crystal & symmetry & case & method & remark & result & observed \\
\hline
SnCuAg2 & Pmm2 & under biaxial strain of +3% in the (010) plane & DFT (PBE) & - & mean atomic volume 18.5 Å³/atom & - \\
GaS & R-3m & - & SevenNet-0+D3(BJ) (machine-learned potential) & without LO-TO splitting & highest-frequency Γ mode without LO–TO splitting 337 cm^-1 & GaS (3R rhombohedral R-3m): highest zone-centre phonon = 362 cm⁻¹ (film, Raman) \\
wurtzite gallium arsenide & - & under biaxial strain of +1% in the (10-10) plane & GFN1-xTB (tight binding) & - & lowest zone-centre optic mode frequency (negative when imaginary) 48.43 cm^-1 & - \\
LiNbO3-type magnesium metasilicate & - & under biaxial strain of -1.2% in the (0001) plane & DFT (PBE) & - & harmonic mean of the directional hole effective masses 1.732 m₀; elastic strain energy 4.554 meV/atom; avg. in-plane stress (+ = tension) -6.758 GPa & - \\